| Compound | Symmetry | Case | Functional | Remark | Result | expt. |
|---|---|---|---|---|---|---|
| Ta5Ru | Cmmm | +4.5% uniaxial strain along [100], other dimensions held | GGA-PBEsol | without LO-TO splitting | highest Γ-point phonon frequency 186 cm-1 | - |
| Ca2DyS3 | P-3m1 | - | HSE | - | near-Fermi-level density of states (DOS, window half-width ≈ 0.2 eV) 0.599 states/eV per atom; spin polarization P close to the Fermi level -86.52 %; highest spin moment of any atom 4.146 Bohr magnetons | - |
| CaRhAl$_{4}$Si$_{2}$ | P4/mmm | - | GGA-PBEsol | - | near-Fermi-level density of states (DOS, window half-width ≈ 0.2 eV) 0.195 states/eV per atom; Voigt–Reuss–Hill shear modulus 56.52 GPa; Hill-averaged Young's modulus 141.9 GPa; second-order elastic constant C$_{11}$ 161.2 GPa; second-order elastic constant C$_{12}$ 60.45 GPa; second-order elastic constant C$_{13}$ 62.03 GPa | - |
| IrRh$_{2}$Al$_{3}$ | Cmmm | - | r²SCAN | - | volume per atom 13.3 A^3/atom | - |
| H$_{5}$NBr$_{2}$ | Imm2 | - | PET-MAD-S 1.6+D3(BJ) (machine-learned potential) | - | frequency of the lowest Γ-point optical mode (negative values denote imaginary frequencies) 53.55 cm-1 | - |
| Lu$_{4}$N$_{2}$S$_{2}$Se | C2/m | - | PET-OMat-S (machine-learned potential) | - | E$_{form}$ -1.94 eV/atom | - |
| B2 VRu | Pm-3m | +3% uniaxial strain along [111] | LAK | - | volume per atom 14.0 A^3/atom | unstrained VRu (Pm-3m): volume 13.50 Å³/atom (diffraction) |
| Nb$_{5}$Ni | Cmmm | at 5 GPa | LDA | - | near-Fermi-level density of states (DOS, window half-width ≈ 0.2 eV) 0.974 states/eV per atom | - |
| Ta4NbMoC3 | P3m1 | - | GGA-PBEsol | - | E$_{form}$ -0.57 eV/atom | - |
| NbZrCGe | P-6m2 | - | MACE-MPA-0 (machine-learned potential) | - | frequency of the lowest Γ-point optical mode (negative values denote imaginary frequencies) 75.93 cm-1 | - |
| β-GaS | P63/mmc | +2.4% shear strain between [1-100] and [0001] | evGW0@r2SCAN | - | calculated E$_{g}$ (direct) 3.369 eV | unstrained GaS (hexagonal, P63/mmc): smallest direct gap 3.05 eV |
| CaAl$_{2}$Ge$_{2}$O$_{8}$ | P$\bar{3}$ | - | r2SCAN+D3(BJ)-ATM | - | average electron effective mass 0.44 m0 | - |
| Ca2SnO4 | P21/m | at 4 GPa | r²SCAN | - | volume per atom 14.9 A^3/atom | Ca2SnO4 (Pbam) at ambient pressure: volume 13.02 Å³/atom (diffraction) |
| CoNiGe$_{4}$ | R$\bar{3}$m | at 7.5 GPa | AM05 | - | calculated band gap 0.00 eV | - |
| Ti$_{2}$VMo$_{2}$ | R$\bar{3}$m | - | HISS | - | volume per atom 15.3 A^3/atom | - |
| PbCd$_{3}$S$_{4}$ | Cm | +3% biaxial strain in the (100) plane, other dimensions held | HSE | without LO-TO splitting | highest Γ-point phonon frequency 287 cm-1 | - |
| hafnium disulphide | Pbcn | - | PET-OMAD-S (machine-learned potential) | - | volume per atom 21.3 A^3/atom | - |
| ordered Ge$_{0.7}$Si$_{0.3}$ | R3m | +0.8% biaxial strain in the (11-20) plane | HSE | - | volume per atom 22.3 A^3/atom | - |
| Zn$_{2}$PN$_{3}$ | Cmc2$_{1}$ | - | HSE | - | calculated band gap 4.17 eV | band gap 3.8 eV (powder, 295 K, diffuse reflectance) |
| CaAgSeCl | R$\bar{3}$m | -1.5% biaxial strain in the (0001) plane | HSE06+D3 | - | (0001) out-of-plane strain 2.089 % | - |
| HfPtS$_{3}$Te | P3m1 | - | r2SCAN+D3(BJ) | - | average electron effective mass 0.64 m0 | - |
| diniobium nitride | P4$_{2}$/mnm | - | r²SCAN | - | near-Fermi-level density of states (DOS, window half-width ≈ 0.2 eV) 0.671 states/eV per atom; free-carrier plasma energy averaged over all directions 4.780 eV; basal-plane Drude plasma energy ħω_p 4.866 eV; ω$_{p}$ ∥ c 4.602 eV; bulk resistivity × MFP, directional mean 9.452 10⁻¹⁶ Ω m²; ab-plane ρ × λ 9.559 10⁻¹⁶ Ω m² | - |
| CdHfN$_{2}$ | I$\bar{4}$2d | - | HSE | - | calculated band gap 2.46 eV | - |
| InAl$_{3}$Ga$_{3}$P$_{4}$Sb$_{3}$ | Cm | - | PET-OMat-S+D3(BJ) (machine-learned potential) | - | longitudinal wave speed c$_{L}$ in a polycrystal 4.971 km s⁻¹; polycrystalline transverse sound velocity 2.778 km s⁻¹; Debye temperature from elastic constants 318.2 K | - |